First-principles data

Formula, Space group, System, Theory, Remark, Result, expt.
HfPtGe2(100) slab, "Pmn21, No. 31", film thickness 3.8 Å, PBEsol, -, nearest-neighbor distance averaged over all atoms 2.530 angstrom; film thickness (nucleus to nucleus) 2.249 angstrom; smallest interatomic separation 2.464 angstrom, -
BiSbSTe2, -, "neutral V_S center (next to 2 Bi and 4 Sb) in a sheet, supercell size: 20 atoms", PBEsol, -, theoretical largest Eg near the Fermi energy 0.555 eV; theoretical highest occupied to lowest unoccupied eigenvalue gap 0.284 eV, -
CaMg2Bi2(0001) slab, "P-3m1, No. 164", film thickness 7.6 Å, PBEsol, -, EA 3.25 eV, -
Ni3Sn2Sb2, C2/m, "(001) surface, 10.2 Å film", PET-OMat-S (machine-learned potential), -, E_surf 0.68 J/m2, -
α-tellurium dioxide, -, "neutral V_Te center, supercell size: 24 atoms", B3LYP, -, theoretical largest Eg near the Fermi energy 2.637 eV; theoretical highest occupied to lowest unoccupied eigenvalue gap 2.637 eV, "undoped TeO2 (P41212): band gap 3.58 eV (powder, 295 K, diffuse reflectance)"
MnRuP2(001) slab, "P21/m, No. 11", film thickness 6.0 Å, PBEsol, doubtful, workfunction 5.09 eV, -
TaN, P-62m, "(10-10) surface, 11.9 Å film", r2SCAN+SOC, -, workfunction 4.54 eV, "TaN (phase not stated): work function 4.3 eV (film, approximate, gate metal)"
ScSbSeTe2, -, "Hg substituting for Sb in a sheet, 1 in 7", r²SCAN, doubtful, workfunction 5.17 eV, -
ferroelectric LN(11-20) slab, "R3c, No. 161", film thickness 5.1 Å, HSE06@PBE, -, EA 2.01 eV, LiNbO3 (R3c): electron affinity 1.5 eV
SrZn2As2, P-3m1, -, PBE, -, theoretical largest Eg near the Fermi energy 0.234 eV; theoretical highest occupied to lowest unoccupied eigenvalue gap 0.234 eV, -
indium (In), "R-3m, No. 166", "neutral B_i center, supercell size: 27 atoms", r²SCAN, -, "near-Fermi-level density of states (DOS, window half-width ≈ 0.4 eV) 0.405 states/eV per atom", -
Ni2SiGe(010) slab, "Pmc21, No. 26", film thickness 11.3 Å, PBE, -, workfunction 4.36 eV, -
orthorhombic PdSn(001) slab, -, film thickness 12.6 Å, PET-OMat-S (machine-learned potential), -, E_surf 0.77 J/m2, -
BiSbSeTe2, "C2/m, No. 12", -, PBE+D3(BJ), -, ΔEf -0.25 eV per atom, -
calcium molybdate (CaMoO4), "I41/a, No. 88", -, PBE, -, theoretical largest Eg near the Fermi energy 3.353 eV; theoretical highest occupied to lowest unoccupied eigenvalue gap 3.353 eV, "band gap 4.76 eV (single crystal, optical absorption edge)"
FeB-type titanium monosilicide(100) slab, -, film thickness 9.7 Å, PBEsol, -, E_surf 2.61 J/m2, -
matlockite (PbFCl), P4/nmm, "(100) surface, 6.1 Å film", RPBE, -, E_surf 0.30 J/m2, -
AuSb2GaTe5, "P3m1, No. 156", "neutral V_Te center (site 4 of 5), supercell size: 36 atoms", rVV10, -, mean radial displacement of the defect's first coordination shell (positive outward) -0.067 angstrom; largest displacement magnitude among host-lattice atoms 0.286 angstrom, -
LaY5Nb2O14, "C2/m, No. 12", -, LDA, -, atomic volume 12.6 Å^3/atom, -
MoTaSe2S2, "P-6m2, No. 187", "Sb_Ta center, Sb doping level: 25%", PBE+D3(BJ), -, unit-cell parameter a 3.297 angstrom; lattice constant c 12.50 angstrom; avg. dopant–NN distance (6 neighbors) 2.751 angstrom; ΔV_atom/V_atom 1.876 %, -
L10 CoNi, -, "Fe_Ni center, Fe doping level: 25%", PBEsol, -, unit-cell parameter a 2.439 angstrom; lattice constant c 3.518 angstrom; avg. dopant–NN distance (12 neighbors) 2.455 angstrom; ΔV_atom/V_atom 0.961 %, -
Al4PSbAs2, "I-4, No. 82", "neutral Sb_P center, supercell size: 32 atoms", r²SCAN, -, mean radial displacement of the defect's first coordination shell (positive outward) 0.199 angstrom; largest displacement magnitude among host-lattice atoms 0.200 angstrom, -
Sc2Ge2Se5, "P-3m1, No. 164", -, rev-vdW-DF2, -, ΔEf -1.04 eV per atom, -
SnGeSTe, R3m, "(11-20) surface, 8.3 Å film", r²SCAN, -, valence band maximum below the vacuum level 4.79 eV, -
HfSSe, -, "neutral V_Se center in a sheet, supercell size: 36 atoms", PBEsol, -, thickness d from the bottommost to the topmost atom 3.228 angstrom; mean radial displacement of the defect's first coordination shell (positive outward) 0.359 angstrom; largest displacement magnitude among host-lattice atoms 0.361 angstrom, -
MgSnBr6, -, ultrathin sheet, HSE06, -, EA 5.08 eV, -
α-quartz SiO2, P3221, -, PBE+D3, doubtful: it includes the strain energy of another functional's geometry, ΔEf -2.73 eV per atom, "formation enthalpy -910.9 kJ/mol (298 K, Kubaschewski thermochemical tables)"
Mg3Au, "P63/mmc, No. 194", -, EAM (force field), -, atomic volume 22.7 Å^3/atom, volume 19.72 Å³/atom (diffraction)
MnP-type PdSi, Pnma, "(001) surface, 12.1 Å film", RPBE, -, workfunction 4.47 eV, -
Ni4FeRu3, "R-3m, No. 166", "Co_Ni center (next to 6 Ni and 6 Ru), Co doping level: 6.25%", PBE, -, unit-cell parameter a 5.175 angstrom; lattice constant c 12.68 angstrom; avg. dopant–NN distance (12 neighbors) 2.579 angstrom; ΔV_atom/V_atom 0.069 %, -
Li9Al4, P-1, "Ga substituting for Al (site 1 of 2), 1 in 8", PBEsol, -, unit-cell parameter a 4.426 angstrom; lattice constant b 5.320 angstrom; lattice constant c 9.512 angstrom; avg. dopant–NN distance (14 neighbors) 2.904 angstrom; ΔV_atom/V_atom -0.966 %, -
Ti3AlO6, "R3, No. 146", -, PBEsol, -, ρ 4.504 g cm⁻³; nearest-neighbor distance averaged over all atoms 1.937 angstrom; unit-cell parameter a 4.991 angstrom; lattice constant c 13.66 angstrom; average nearest-neighbor distance around Al (CN = 6) 1.919 angstrom; average nearest-neighbor distance around Ti (CN = 6) 2.035 angstrom, -